DFT results

We ran DFT-PBEsol on a neutral C interstitial in Au8Al [C2/m] (27-atom cell, Au-rich) and found that its formation enthalpy is 3.71 eV.
When Ir replacing vanadium (site 1 of 2) in monoclinic InVO4 [C2/m] (1 in 4) is calculated with TASK, the total magnetic moment per cell is 2 μ_B and the maximum local spin moment is 1.119 μ_B.
We ran hybrid DFT (HSE06) on Se replacing P (site 4 of 6) in In7P6Sb [P1] (1 in 12) and found that its computed largest E_g near the Fermi energy is 0.535 eV and its computed highest occupied to lowest unoccupied eigenvalue gap is 0.000 eV.
We ran hybrid DFT (HSE06) on BaTi4O6 [P4/mmm] and found that its mean density of states in a window of roughly ±0.4 eV centred on E_F is 0.312 states/eV per atom.
We ran r2SCAN+D3(BJ) on BeCd4SSe4 [R3m] and found that its directionally averaged hole effective mass (harmonic mean) is 0.335 m0.
When the (101) surface of B11 TiAg [P4/nmm] (8.1 Å film) is calculated with DFT (r2SCAN), the specific surface energy is 1.82 J/m^2.
When Sr4PbS5 [I4/m] is calculated with BLYP, the directionally averaged hole effective mass (harmonic mean) is 0.444 m0.
When Fe replacing Ga in hexagonal YGaO3 [P63cm] (1 in 6) is calculated with N12-SX, the computed highest occupied to lowest unoccupied eigenvalue gap is 2.685 eV, the total magnetic moment per cell is 5 μ_B and the maximum local spin moment is 4.053 μ_B.
We ran HSE12s on Bi2Fe4O9 [Pbam] (remark: not the ground state) and found that its computed largest E_g near the Fermi energy is 3.891 eV, its computed highest occupied to lowest unoccupied eigenvalue gap is 3.891 eV and its maximum local spin moment is 4.285 μ_B. Measurements on Bi2Fe4O9 (Pbam) find a band gap of 2.1 eV (approximate value) and an ordered moment of 3.52 μB (single crystal, for Fe, 15 K, single-crystal neutron diffraction).
When neutral Ge on the Ni site (13-fold site) in Ni2Ge [P-62m] (27-atom cell, Ge-rich) is calculated with DFT (r2SCAN), the formation enthalpy is 1.10 eV.
We ran DFT (r2SCAN) on Pt3TiNi2Al9 [R3] and found that its formation energy per atom is -0.69 eV/atom.
When the (110) surface plane of TiCrMnAl [F-43m] (4.2 Å film) is calculated with DFT (r2SCAN) (remark: doubtful), the computed VBM–CBM gap is 0.00 eV.